First-principles data

| Formula | Symmetry | Case | Functional | Remark | Result | lab value |
|---|---|---|---|---|---|---|
| lead tetrafluoride (PbF₄) | C2/c | - | rVV10 | - | cell volume per atom 13.1 Å³ per atom | PbF4 (I4/mmm): volume = 14.48 Å³/atom (diffraction) |
| Ta2VSnSe8 | P3m1 | -3% uniaxial strain along [11-20], other dimensions held | r²SCAN+rVV10 | - | avg. NN distance rNN 2.582 Å; minimum first-shell coordination distance d_min of Sn 2.629 Å; longest Sn–neighbour distance in the first coordination sphere 2.645 Å | - |
| MgZnCu₂N | P4/mmm | - | DFT (PBEsol) | - | DOS within ~0.4 eV of EF 0.338 states/eV per atom | - |
| Ni₄Sn₃Bi | Cm | - | r2SCAN meta-GGA | - | cell volume per atom 17.5 Å³ per atom | - |
| CeNiAlSi₃ | Cmcm | - | DFT-LDA | - | calculated bandgap 0.00 eV | - |
| Pu₂SOF₂ | P4̄m2 | P4̄m2 chemical order, 100% hetero-pairs | HSE06 hybrid DFT | - | net magnetization 1.67 μ_B/atom | - |
| xenon (Xe) | P6₃/mmc | under 2 GPa | HSE06+D3 | - | unit-cell edge length a 4.107 Å; unit-cell parameter c 6.708 Å; density 4.449 g/cm³; avg. NN distance rNN 4.107 Å; minimum first-shell coordination distance d_min of Xe 4.107 Å; longest Xe–neighbour distance in the first coordination sphere 4.108 Å | Xe (P63/mmc): a = 4.34 Å (film, 26 K); Xe (solid, Fm-3m) at ambient pressure: density = 3.77 g/cm³ (solidified gas) |
| TlNO2 | P3121 | -1.2% biaxial strain in the (0001) plane | DFT (PBEsol) | - | hole effective mass (harmonic mean over directions) 1.267 mₑ; E_strained − E_unstrained 0.958 meV/atom; average in-plane stress (σxx + σyy)/2 (tensile > 0) -0.573 GPa | - |
| MgAl₂SnO₆ | P3̄m1 | under 1.5 GPa | rev-vdW-DF2 | - | cell volume per atom 11.1 Å³ per atom | - |
| TaWC₂ | Imm2 | fixed TaWN₂ cell | r2SCAN meta-GGA | - | Debye characteristic temperature from elastic data 589.6 K | - |
| PdSi₃ | Pmmn | - | PET-OMat-S (machine-learned potential) | without LO-TO splitting | ω_max(Γ) 393 cm⁻¹ | - |
| LaBiAl2O6 | P-3m1 | - | r2SCAN meta-GGA | - | photon energy at which the absorption coefficient reaches 10 μm⁻¹ 4.283 eV; 589 nm reflectivity 13.62 %; 589 nm refractive index 2.170; imaginary part of the refractive index at 589 nm 0.000; 193 nm refractive index 2.358; imaginary part of the refractive index at 193 nm 0.934 | - |
| TaCu₃ | Fm3̄m | - | r²SCAN+SOC | - | DOS within ~0.2 eV of EF 0.370 states/eV per atom; average vF 4.424 10⁵ m/s | - |
| PdNb₂Se₆ | C2/m | - | DFT-LDA | - | DOS within ~0.2 eV of EF 0.552 states/eV per atom | - |
| Ga3AlTeSe3 | P3m1 | - | HSE06+D3 | - | electron effective mass m* 0.20 mₑ | - |
| YBO3 | R-3c | - | DFT (PBEsol) | - | incompressibility 146 GPa | YBO3 (monoclinic pseudo-vaterite, C2/c): bulk modulus = 164 GPa (high-pressure powder XRD) |
| La₆SiC₂I₆ | C2/m | - | r²SCAN+D3(BJ) | - | density 5.460 g/cm³; avg. NN distance rNN 2.970 Å; unit-cell edge length a 7.305 Å; lattice parameter b 12.65 Å; unit-cell parameter c 11.11 Å; lattice parameter β (conventional cell) 102.6 ° | - |
| PtIr2Si2 | P-3m1 | - | TM | - | calculated bandgap 0.00 eV | - |
| Zr₃GeN | Cmcm | - | PET-OMAD-S (machine-learned potential) | - | VRH shear modulus G 88.45 GPa; Young's modulus E in the Hill approximation 220.6 GPa; νH 0.247; polycrystalline P-wave velocity 6.009 km s⁻¹; transverse acoustic velocity vT in polycrystalline form 3.484 km s⁻¹; Debye characteristic temperature from elastic data 452.9 K | - |
| ReNi₇ | P6̄m2 | - | PBEsol+SOC | - | DOS within ~0.2 eV of EF 1.463 states/eV per atom | - |
| C₄Br₄S₃ | P1̄ | under 1 GPa | DD-r²SCANH | - | calculated min. direct gap 3.431 eV | - |
| CoZr₄N₅ | I4/m | AFM, alternating (001) planes | HSE06 hybrid DFT | - | DOS within ~0.4 eV of EF 0.178 states/eV per atom; largest on-site spin moment 2.150 Bohr magnetons | - |
| TaMoCN | P3m1 | biaxial ε∥ = +0.5%, (0001) plane | r2SCAN meta-GGA | - | perpendicular strain ε⊥ along the (0001) normal -0.228 % | - |
| Ba₂CoB₂O₆ | R3̄m | - | mBEEF | - | net magnetization 0.27 μ_B/atom | - |
| Hf₂SnS₄Se₂ | P3m1 | under 0.5 GPa | rev-vdW-DF2 | - | electron effective mass m* 0.46 mₑ | - |
| Hf2Ge | I4/mcm | +3% uniaxial strain along [110] | vdW-DF3-opt1 | doubtful | E_strained − E_unstrained 9.931 meV/atom | - |
| Ru₃Ge | Fm3̄m | - | HSE03 | - | net magnetization 0.96 μ_B/atom | - |
| Cs₂RbTaS₂Se₂ | Fmm2 | - | DFT (PBEsol) | - | calculated bandgap 2.41 eV | - |
| IrGa₂ | C2/m | - | r2SCAN meta-GGA | - | formation energy -0.45 eV per atom | - |
| manganese monosilicide (MnSi) | Pm3̄m | - | OFR2 | - | formation energy -0.29 eV per atom | MnSi (P213): formation enthalpy = -60.7 kJ/mol (298 K) |
| CdAlSbSe | R3m | - | PET-OMat-S (machine-learned potential) | - | VRH shear modulus G 20.77 GPa; Young's modulus E in the Hill approximation 54.05 GPa; C11 76.11 GPa; C12 30.81 GPa; C13 26.90 GPa; C33 86.73 GPa | - |
| Ti₂Cu₃Ni | Cmmm | - | DFT (PBEsol) | - | density 7.520 g/cm³; avg. NN distance rNN 2.500 Å; unit-cell edge length a 3.825 Å; lattice parameter b 9.971 Å; unit-cell parameter c 3.996 Å; ⟨dNN⟩ (Ni site, 8-fold coordination) 2.533 Å | - |